Calculated properties

Ag2GeHgS2Te2 in Fmm2; PBEsol; volume 26.7 Å³/atom
MgHg3S3Te in Pmn21; PET-OMat-S+D3(BJ) (machine-learned potential); volume 27.1 Å³/atom
LiNbO3-type MgTiO3 in R3c; TPSS; volume 10.3 Å³/atom; vs observed: MgTiO3 (R-3): volume = 10.25 Å³/atom (diffraction)
La4Y2O9 in P3m1; r²SCAN; volume 15.5 Å³/atom
AlH5K2 in P4/mmm; r2SCAN+D3(BJ); volume 15.0 Å³/atom
chromium monoboride (CrB) in Cmcm; AM05; volume 8.1 Å³/atom; vs observed: volume = 8.50 Å³/atom (diffraction)
Ag2CdPbS2Se2 in Fmm2; LDA; volume 25.5 Å³/atom
AsCdGeP in I2_12_12_1; LDA; volume 23.1 Å³/atom
Ga3In2P4Sb in R3m, +1.6% biaxial strain in the (0001) plane; r²SCAN; volume 24.7 Å³/atom
Al2BGaN4 in I-4, at 4 GPa; PBEsol; volume 9.2 Å³/atom
NaCl-type strontium oxide, +1.6% biaxial strain in the (001) plane; r2SCAN+D3(BJ)-ATM; volume 17.4 Å³/atom; vs observed: unstrained SrO (Fm-3m): volume = 17.01 Å³/atom (diffraction)
Au5Mn in P-62m, at 3 GPa; TM; volume 16.4 Å³/atom